Q: What does SCAN give for Sr2MnAlO5 in Ima2?
A: The calculated lowest direct bandgap is 1.51 eV.

Task: estimate the HSE result for BiScTe3 (bismuth scandium telluride) in R3m, no. 160.
Answer: calculated lowest direct bandgap 1.45 eV and calculated band-gap energy (incl. SOC) 0.00 eV

Q: What does HSE give for In3AlO6 (indium aluminum oxide) in Ia-3, no. 206?
A: The calculated lowest direct bandgap is 3.28 eV, the calculated band-gap energy (incl. SOC) is 3.14 eV, the theoretical density is 6.54 g/cm^3 and the decomposition energy (negative if stable) is 71 meV atom⁻¹.

Task: estimate the HSE result for π-tin selenide in P213, no. 198.
Answer: calculated lowest direct bandgap 1.63 eV
When SnSe (orthorhombic layered Pmcn, Pnma) is measured, the smallest direct gap is 1.05 eV (300 K, polarised white-light reflection/transmission).

Task: estimate the HSE result for magnesium telluride in P-3m1, no. 164.
Answer: calculated lowest direct bandgap 2.70 eV and calculated band-gap energy (incl. SOC) 2.54 eV
Measurements on MgTe (F-43m) find a band gap of 3.5 eV (quoted in the Experimental column of Table 1). Measurements on MgTe (phase not stated) find a band gap of 3.49 eV.

Task: estimate the HSE result for NaTh2O2Te2Cl in I4/mmm, no. 139.
Answer: calculated lowest direct bandgap 1.54 eV and calculated band-gap energy (incl. SOC) 1.19 eV

Q: What does HSE give for Mg2PaN3 (magnesium protactinium nitride) in C2/m, no. 12?
A: The calculated lowest direct bandgap is 3.31 eV and the calculated band-gap energy (incl. SOC) is 3.01 eV.

Task: estimate the HSE result for Al2O3 in P63/mmc.
Answer: calculated lowest direct bandgap 6.23 eV
As measured, Al2O3 (α, R-3c) has a band gap of 8.8 eV (300 K).

Task: estimate the HSE result for Cs3CuTi2O6 (cesium copper titanium oxide) in P1, no. 1.
Answer: calculated lowest direct bandgap 4.48 eV and calculated band-gap energy (incl. SOC) 4.35 eV

Task: estimate the HSE result for ZnSb2O6 in P42/mnm.
Answer: calculated lowest direct bandgap 2.85 eV, calculated band-gap energy (incl. SOC) 2.86 eV, theoretical density 6.62 g/cm^3 and decomposition energy (negative if stable) -117 meV atom⁻¹
Measurements on ZnSb2O6 (P42/mnm) find a band gap of 3.38 eV (tri-rutile, single crystal, optical absorption), a band gap of 3.35 eV (powder, UV-vis diffuse reflectance) and a density of 6.75 g/cm³ (tetragonal, C4 type).

Task: estimate the HSE result for Li6O(AsO4)Cl in F-43m, no. 216.
Answer: calculated lowest direct bandgap 5.87 eV

Task: estimate the r2SCAN+rVV10 result for RbSc13Ti6S32 (rubidium scandium titanium sulfide) in P2/m, no. 10.
Answer: calculated lowest direct bandgap 1.13 eV